First-principles data

formula; space group; case; functional; remark; result; experiment
Mo2Zr2C3N; R-3m, No. 166; -; PET-MAD-S 1.6 (machine-learned potential); -; "shear modulus (VRH average) 110.4 GPa; Young's modulus (Voigt–Reuss–Hill average) 290.6 GPa; elastic stiffness constant C11 438.1 GPa; elastic stiffness constant C12 192.9 GPa; elastic stiffness constant C13 179.4 GPa; elastic stiffness constant C33 395.1 GPa"; -
Ba5OSe4; I4/mmm, No. 139; -; SevenNet-l3i5 (machine-learned potential); -; "shear modulus (VRH average) 18.25 GPa; Young's modulus (Voigt–Reuss–Hill average) 46.82 GPa; elastic stiffness constant C11 60.94 GPa; elastic stiffness constant C12 30.27 GPa; elastic stiffness constant C13 16.37 GPa; elastic stiffness constant C33 75.63 GPa"; -
hexagonal indium mononitride; -; -; DFT (PBE); doubtful; "shear modulus (VRH average) 51.41 GPa; Young's modulus (Voigt–Reuss–Hill average) 135.2 GPa; elastic stiffness constant C11 197.4 GPa; elastic stiffness constant C12 95.08 GPa; elastic stiffness constant C13 76.25 GPa; elastic stiffness constant C33 206.3 GPa"; "C12 104 GPa (wurtzite, 300 K); InN (P63mc): C11 225 GPa (film, grazing-incidence inelastic x-ray scattering), C13 108 GPa (film, grazing-incidence inelastic x-ray scattering), C33 265 GPa (film, grazing-incidence inelastic x-ray scattering)"
K3IBr2; P-3m1, No. 164; -; DFT (LDA); -; "shear modulus (VRH average) 9.24 GPa; Young's modulus (Voigt–Reuss–Hill average) 23.75 GPa; elastic stiffness constant C11 30.52 GPa; elastic stiffness constant C12 9.93 GPa; elastic stiffness constant C13 15.06 GPa"; -
Ni3Cu5; P2/m; -; SevenNet-0 (machine-learned potential); -; "shear modulus (VRH average) 45.27 GPa; Young's modulus (Voigt–Reuss–Hill average) 124.0 GPa"; -
hafnium zirconium molybdenum oxide Hf2ZrMoO8; Amm2, No. 38; -; PET-OMat-S (machine-learned potential); -; "shear modulus (VRH average) 92.29 GPa; Young's modulus (Voigt–Reuss–Hill average) 235.6 GPa; Voigt-Reuss-Hill Poisson ratio ν_VRH 0.276; longitudinal sound speed in the polycrystalline material 5.951 km s⁻¹; polycrystalline shear wave velocity 3.309 km s⁻¹; Debye temperature from elastic constants 492.8 K"; -
ordered AlP0.5As0.5; Cm, No. 8; -; PET-OMat-S+D3(BJ) (machine-learned potential); -; "shear modulus (VRH average) 42.48 GPa; Young's modulus (Voigt–Reuss–Hill average) 108.5 GPa; Voigt-Reuss-Hill Poisson ratio ν_VRH 0.278; Vickers hardness (empirical model) 6.414 GPa; longitudinal sound speed in the polycrystalline material 6.678 km s⁻¹; polycrystalline shear wave velocity 3.706 km s⁻¹"; -
TiTaAl6; C2/m; -; PET-OMAD-S (machine-learned potential); -; "shear modulus (VRH average) 86.35 GPa; Young's modulus (Voigt–Reuss–Hill average) 206.0 GPa"; -
GeTiO4; Cmmm, No. 65; -; PET-MAD-S 1.6 (machine-learned potential); -; "shear modulus (VRH average) 133.3 GPa; Young's modulus (Voigt–Reuss–Hill average) 334.5 GPa; Voigt-Reuss-Hill Poisson ratio ν_VRH 0.255; longitudinal sound speed in the polycrystalline material 8.855 km s⁻¹; polycrystalline shear wave velocity 5.080 km s⁻¹; Debye temperature from elastic constants 782.8 K"; -
rocksalt titanium(III) nitride; -; -; GFN1-xTB (tight binding); -; "shear modulus (VRH average) 102.7 GPa; Young's modulus (Voigt–Reuss–Hill average) 268.9 GPa; elastic stiffness constant C11 372.9 GPa; elastic stiffness constant C12 167.0 GPa; elastic stiffness constant C44 102.5 GPa"; shear modulus 176.2 GPa, Young's modulus 345 GPa, C11 625 GPa (cubic), C12 165 GPa (cubic), C44 163 GPa (cubic)
Ag2In2SeS3; C2, No. 5; -; DFT (PBEsol); -; "shear modulus (VRH average) 15.72 GPa; Young's modulus (Voigt–Reuss–Hill average) 43.37 GPa; Voigt-Reuss-Hill Poisson ratio ν_VRH 0.379; longitudinal sound speed in the polycrystalline material 3.934 km s⁻¹; polycrystalline shear wave velocity 1.734 km s⁻¹"; -
chromium titanium hafnium nitride CrTiHfN3; P3m1, No. 156; -; SevenNet-l3i5 (machine-learned potential); -; "shear modulus (VRH average) 66.24 GPa; Young's modulus (Voigt–Reuss–Hill average) 178.5 GPa; elastic stiffness constant C11 296.9 GPa; elastic stiffness constant C12 172.1 GPa; elastic stiffness constant C13 153.3 GPa; elastic stiffness constant C33 226.1 GPa"; -
SnSi5C6; Cm, No. 8; -; SevenNet-l3i5 (machine-learned potential); -; "shear modulus (VRH average) 122.2 GPa; Young's modulus (Voigt–Reuss–Hill average) 303.0 GPa; Voigt-Reuss-Hill Poisson ratio ν_VRH 0.239; Vickers hardness (empirical model) 18.46 GPa; longitudinal sound speed in the polycrystalline material 9.392 km s⁻¹; polycrystalline shear wave velocity 5.497 km s⁻¹"; -
IrCoNiPdSi8; R3m, No. 160; -; PET-OMat-S (machine-learned potential); -; "shear modulus (VRH average) 38.83 GPa; Young's modulus (Voigt–Reuss–Hill average) 107.3 GPa; elastic stiffness constant C11 206.0 GPa; elastic stiffness constant C12 123.0 GPa; elastic stiffness constant C13 125.3 GPa; elastic stiffness constant C33 200.5 GPa"; -
Sc2TiS4Cl2; I4/mmm, No. 139; -; PET-OMat-S (machine-learned potential); -; "shear modulus (VRH average) 21.81 GPa; Young's modulus (Voigt–Reuss–Hill average) 55.94 GPa; elastic stiffness constant C11 88.31 GPa; elastic stiffness constant C12 38.62 GPa; elastic stiffness constant C13 12.09 GPa; elastic stiffness constant C33 86.68 GPa"; -
Ga4P2AsSb; Amm2; on the lattice of In4P2AsSb; GFN1-xTB (tight binding); -; "shear modulus (VRH average) 23.96 GPa; Young's modulus (Voigt–Reuss–Hill average) 55.58 GPa; Voigt-Reuss-Hill Poisson ratio ν_VRH 0.160; longitudinal sound speed in the polycrystalline material 3.898 km s⁻¹; polycrystalline shear wave velocity 2.481 km s⁻¹; Debye temperature from elastic constants 265.4 K"; -
yttrium oxyselenide; I4/mmm, No. 139; -; DFT (PBEsol); -; "shear modulus (VRH average) 31.50 GPa; Young's modulus (Voigt–Reuss–Hill average) 84.67 GPa; elastic stiffness constant C11 205.7 GPa; elastic stiffness constant C12 47.93 GPa; elastic stiffness constant C13 39.90 GPa"; -
ordered MgSe0.5Te0.5; Pmn21, No. 31; -; SevenNet-0 (machine-learned potential); -; "shear modulus (VRH average) 13.64 GPa; Young's modulus (Voigt–Reuss–Hill average) 36.56 GPa; Voigt-Reuss-Hill Poisson ratio ν_VRH 0.340; longitudinal sound speed in the polycrystalline material 4.018 km s⁻¹; polycrystalline shear wave velocity 1.980 km s⁻¹; Debye temperature from elastic constants 212.0 K"; -
B2NP; P-6m2; -; rev-vdW-DF2; doubtful; "shear modulus (VRH average) 44.02 GPa; Young's modulus (Voigt–Reuss–Hill average) 113.8 GPa; elastic stiffness constant C11 438.9 GPa; elastic stiffness constant C12 228.7 GPa; elastic stiffness constant C13 0.19 GPa; elastic stiffness constant C33 33.19 GPa"; -
rocksalt cadmium monosulfide; Fm-3m, No. 225; -; DFT (PBE); -; "shear modulus (VRH average) 34.75 GPa; Young's modulus (Voigt–Reuss–Hill average) 89.91 GPa; elastic stiffness constant C11 122.1 GPa; elastic stiffness constant C12 47.82 GPa; elastic stiffness constant C44 33.24 GPa"; CdS (P63mc): shear modulus 15 GPa, Young's modulus 45 GPa
magnesium tin nitride; R3m, No. 160; -; PET-OMAD-S (machine-learned potential); -; "shear modulus (VRH average) 56.08 GPa; Young's modulus (Voigt–Reuss–Hill average) 145.5 GPa; elastic stiffness constant C11 220.3 GPa; elastic stiffness constant C12 86.54 GPa; elastic stiffness constant C13 60.17 GPa; elastic stiffness constant C33 222.9 GPa"; -
CuInW2O8; P2; -; PET-OMAD-S+D3(BJ) (machine-learned potential); -; "shear modulus (VRH average) 50.45 GPa; Young's modulus (Voigt–Reuss–Hill average) 136.0 GPa; Voigt-Reuss-Hill Poisson ratio ν_VRH 0.348; longitudinal sound speed in the polycrystalline material 5.128 km s⁻¹; polycrystalline shear wave velocity 2.477 km s⁻¹; Debye temperature from elastic constants 368.9 K"; -
As2Te3; C2/m; -; MACE-MPA-0+D3(BJ) (machine-learned potential); -; "shear modulus (VRH average) 15.56 GPa; Young's modulus (Voigt–Reuss–Hill average) 38.97 GPa; Voigt-Reuss-Hill Poisson ratio ν_VRH 0.252"; -
ordered Mo0.375W0.625N; P-3m1, No. 164; -; PET-OMat-S (machine-learned potential); doubtful: the cells may differ in a second way, such as a distortion that only some of them made, so their differences needn't come from the stated change; "shear modulus (VRH average) 224.9 GPa; Young's modulus (Voigt–Reuss–Hill average) 557.0 GPa; energy per atom referenced to the Cm atomic arrangement 9.209 meV/atom; Voigt-Reuss-Hill Poisson ratio ν_VRH 0.238; longitudinal sound speed in the polycrystalline material 6.963 km s⁻¹; polycrystalline shear wave velocity 4.082 km s⁻¹"; -
MoNbCo4 intermetallic; F-43m, No. 216; -; MACE-MPA-0 (machine-learned potential); -; "shear modulus (VRH average) 68.41 GPa; Young's modulus (Voigt–Reuss–Hill average) 185.3 GPa; elastic stiffness constant C11 301.0 GPa; elastic stiffness constant C12 167.3 GPa; elastic stiffness constant C44 69.47 GPa; Voigt-Reuss-Hill Poisson ratio ν_VRH 0.354"; -
CoPtFe2 intermetallic; P2/m, No. 10; -; MACE-MPA-0 (machine-learned potential); -; "shear modulus (VRH average) 58.46 GPa; Young's modulus (Voigt–Reuss–Hill average) 159.1 GPa; Voigt-Reuss-Hill Poisson ratio ν_VRH 0.361; longitudinal sound speed in the polycrystalline material 4.777 km s⁻¹; polycrystalline shear wave velocity 2.231 km s⁻¹; Debye temperature from elastic constants 318.6 K"; -
ordered Cd0.5Zn0.5Te; P3m1, No. 156; -; DFT (PBEsol); -; "shear modulus (VRH average) 17.20 GPa; Young's modulus (Voigt–Reuss–Hill average) 45.74 GPa; elastic stiffness constant C11 67.33 GPa; elastic stiffness constant C12 33.92 GPa; elastic stiffness constant C13 28.51 GPa"; -
Cu2GaBS4; I-4, No. 82; -; PET-MAD-S 1.6 (machine-learned potential); -; "shear modulus (VRH average) 46.60 GPa; Young's modulus (Voigt–Reuss–Hill average) 119.7 GPa; elastic stiffness constant C11 132.1 GPa; elastic stiffness constant C12 71.17 GPa; elastic stiffness constant C13 73.54 GPa; elastic stiffness constant C33 133.3 GPa"; -
wurtzite Si0.5Ge0.5; P63mc, No. 186; -; PET-OMAD-S (machine-learned potential); -; "shear modulus (VRH average) 47.14 GPa; Young's modulus (Voigt–Reuss–Hill average) 117.4 GPa; energy relative to zinc blende 3.91 meV/atom"; -
ordered Zr0.5Hf0.5N; P-6m2, No. 187; -; PET-OMat-S (machine-learned potential); -; "shear modulus (VRH average) 140.5 GPa; Young's modulus (Voigt–Reuss–Hill average) 352.1 GPa; elastic stiffness constant C11 451.0 GPa; elastic stiffness constant C12 143.8 GPa; elastic stiffness constant C13 116.7 GPa; elastic stiffness constant C33 479.0 GPa"; -
zinc platinum silicide Zn3Pt3Si2; Pmmm, No. 47; -; MACE-MPA-0 (machine-learned potential); -; "shear modulus (VRH average) 17.86 GPa; Young's modulus (Voigt–Reuss–Hill average) 51.67 GPa"; -
Ni5Au7AgIn3 intermetallic; Amm2, No. 38; -; MACE-MPA-0 (machine-learned potential); -; "shear modulus (VRH average) 15.82 GPa; Young's modulus (Voigt–Reuss–Hill average) 45.39 GPa"; -